MACE-MPA-0 (machine-learned potential) run on BaSrZr2O6 (barium strontium zirconium oxide) (Amm2, #38) finished: lowest optical phonon at the zone centre (negative if imaginary) = -38.94 cm⁻¹
GGA-PBEsol run on Zr3MoTi4Si8 (Pmm2) finished: density of states within about 0.4 eV of the Fermi level = 0.603 states/eV per atom
GGA-PBE run on Mn2FeCo (Pmm2), +2% uniaxial strain along [001], other dimensions held (remark: doubtful) finished: mean distance to the nearest neighbour = 2.430 Å, shortest distance from Mn to its first shell of neighbours = 2.428 Å, longest distance from Mn to its first shell of neighbours = 2.559 Å
GGA-PBE run on V3MoO6 (vanadium molybdenum oxide) (R3, #146) (remark: doubtful) finished: net magnetic moment = 0.3 μB per atom
GFN1-xTB (tight binding) run on Al6GaPAs6 (Cm, #8) finished: elastic Debye temperature = 330.0 K
r²SCAN run on Ce3SnO8 (cerium tin oxide) (C2/m, #12) finished: volume = 13 Å³ per atom
GGA-PBE run on SnCSi (Cm, #8) finished: formation energy = 0.5 eV per atom
DFT-LDA run on cubic perovskite thallium manganese fluoride, uniaxial strain ∥ [001]: +2.25% finished: net magnetic moment = 0.0 μB per atom
PBEsol+U+D3(BJ) run on Bi2RuVO6 (bismuth ruthenium vanadium oxide) (P4/mmm, #123), at a pressure of 4 GPa (remark: doubtful) finished: net magnetic moment = 0.1 μB per atom
GGA-PBE run on niobium diarsenide (NbAs2) (C2/m, #12), relaxed from C2/m finished: volume = 18 Å³ per atom [experiment: volume = 18.01 Å³/atom (295 K, diffraction)]
DFT-LDA run on Pb2SnTiO6 (lead tin titanium oxide) (P4mm, #99), initial space group Cm finished: energy relative to the P4mm structure = 0.00 meV/atom
rev-vdW-DF2 run on MgCu3O4 (magnesium copper oxide) (P4mm, #99), in the MgSn3O4 lattice finished: density of states within about 0.2 eV of the Fermi level = 0.321 states/eV per atom
rev-vdW-DF2 run on TlYRbCsCl6 (F-43m, #216) finished: lowest optical phonon at the zone centre (negative if imaginary) = -57.15 cm⁻¹
GGA-PBEsol run on Cd4S2SeTe (Pm, #6), at a pressure of 1 GPa finished: lattice constant a = 6.972 Å, lattice constant b = 4.260 Å, lattice constant c = 7.365 Å, density = 5.468 g/cm³, mean distance to the nearest neighbour = 2.560 Å, shortest distance from Te to its first shell of neighbours = 2.734 Å
PET-MAD-S 1.6 (machine-learned potential) run on Sn2GeGa5 (P3m1) (remark: without LO-TO splitting) finished: highest zone-center phonon frequency = 271 cm⁻¹
LAK run on Sb2Te3, sheet finished: calculated smallest direct gap = 0.955 eV
PET-OMat-S (machine-learned potential) run on Ni-Zn-Al compound Ni4ZnAl3 (P4/mmm, #123) finished: shear modulus (Hill average) = 58.57 GPa, Young's modulus (Hill average) = 156.0 GPa, elastic constant C11 = 181.0 GPa, elastic constant C12 = 140.9 GPa, elastic constant C13 = 141.1 GPa, elastic constant C33 = 184.9 GPa
GGA-PBEsol run on ordered Sn0.25Si0.75O2 (C2/m, #12) finished: volume = 9 Å³ per atom
DFT-LDA run on MgCd (Pmma) finished: volume = 19 Å³ per atom [experiment: volume = 21.31 Å³/atom (diffraction)]
r²SCAN run on ordered W0.25Mo0.75N (C2/m, #12), ε_biax = +2.4% in the (100) plane finished: density of states within about 0.2 eV of the Fermi level = 0.396 states/eV per atom, mean in-plane stress, positive in tension = 14.19 GPa
PET-OMat-S (machine-learned potential) run on Cu2AuSn (Fm-3m) finished: lowest optical phonon at the zone centre (negative if imaginary) = 92.88 cm⁻¹
GGA-PBE run on La2RuAlO6 (lanthanum ruthenium aluminum oxide) (P4/mmm, #123) finished: density of states within about 0.2 eV of the Fermi level = 0.281 states/eV per atom, spin polarisation near the Fermi level = -32.65 %, largest spin moment on one atom = 0.607 μB
GGA-PBE run on tungsten triselenide (WSe3) (Pm-3m, #221) finished: elastic constant C44 = 15.74 GPa
LDA (VWN) run on strontium titanate (SrTiO3) (Pm-3m, #221), in the SrMnO3 lattice finished: calculated band gap = 1.9 eV [experiment: unstrained SrTiO3 (Pm-3m): band gap = 3.2 eV (298 K)]
HSEsol run on Sc2PCl2I, two-dimensional structure finished: calculated band gap = 1.7 eV
TPSS run on CuGa5Se8 (copper gallium selenide) (F-43m, #216) finished: calculated band gap = 0.0 eV
r²SCAN run on YSc3AlN5 (yttrium scandium aluminum nitride) (Imm2, #44), ε_biax = +2.4% in the (010) plane finished: calculated smallest direct gap = 0.992 eV
GGA-PBEsol run on antiperovskite InTi3C finished: volume = 15 Å³ per atom
GGA-PBE run on B2 CoTi (Pm-3m, #221) finished: elastic constant C44 = 66.94 GPa, largest spin moment on one atom = 0.912 μB [experiment: C44 = 68 GPa (rectangular parallelepiped resonance)]
GGA-PBEsol run on InAl2As3 (indium aluminum arsenide) (P3m1, #156), in the InAl2Sb3 lattice finished: mean distance to the nearest neighbour = 2.674 Å, mean distance from the As site to its 4 nearest neighbours = 2.713 Å
GGA-PBE run on ordered Cd0.5Zn0.5O (R3m, #160), uniaxial strain ∥ [0001]: +2% finished: volume = 15 Å³ per atom
GGA-PBE run on PtS2, sheet finished: mean distance to the nearest neighbour = 2.401 Å, height between the outermost atoms = 2.459 Å, lattice constant a = 3.571 Å, mean distance from the S site to its 3 nearest neighbours = 2.401 Å